DFT results

PBE+D3(BJ) run on CdI2-type SnSe2, -3% biaxial strain parallel to (0001) (remark: doubtful) finished: mean electronic dielectric constant ε_∞ = 12.02; vs observed: unstrained SnSe2 (P-3m1): electronic permittivity 9.4 (along c)
r2SCAN run on GaBN2 [Pmm2], at 4.5 GPa finished: calculated band-gap energy = 2.8 eV
MACE-MPA-0 (machine-learned potential) run on L12 Pd3Mn finished: G_Hill = 56.24 GPa, modulus of elasticity (Hill average) = 148.9 GPa, C11 = 183.7 GPa, C12 = 119.9 GPa, C44 = 82.19 GPa, Hill-averaged Poisson ratio = 0.324
HSE06@PBE run on BN [P-6m2], at 1 GPa finished: calculated direct gap E_g,dir = 5.759 eV; vs observed: BN (hexagonal (layered), P63/mmc): smallest direct gap 6.42 eV (film, 300 K, photocurrent excitation spectroscopy)
LDA run on TiSiO4 [Cmmm, orthorhombic], -1.5% biaxial strain parallel to (001) finished: lattice parameter along the a axis = 6.101 Å, lattice constant b = 6.148 Å, unit cell dimension c = 2.796 Å, volumetric mass density = 4.432 g cm⁻³, nearest-neighbor distance averaged over all atoms = 1.799 Å, smallest first-neighbour distance of silicon = 1.763 Å
rev-vdW-DF2 run on Ge2SbGaTe5 [P3m1, trigonal], +1% biaxial strain parallel to (0001) finished: D(E) averaged from about 0.2 eV below to about 0.2 eV above E_F = 0.272 states/eV per atom, elastic strain energy = 1.044 meV atom⁻¹, avg. in-plane stress (+ = tension) = 0.636 GPa
PET-OMat-S (machine-learned potential) run on In6AsSb5 [P3m1, trigonal], +3% biaxial strain parallel to (0001) finished: elastic strain energy = 15.17 meV atom⁻¹, avg. in-plane stress (+ = tension) = 2.146 GPa
PBEsol run on Cd2SeTe [Pmn21, orthorhombic], applied [001]–[100] shear of +6.75% finished: elastic strain energy = 5.280 meV atom⁻¹, τ = 0.802 GPa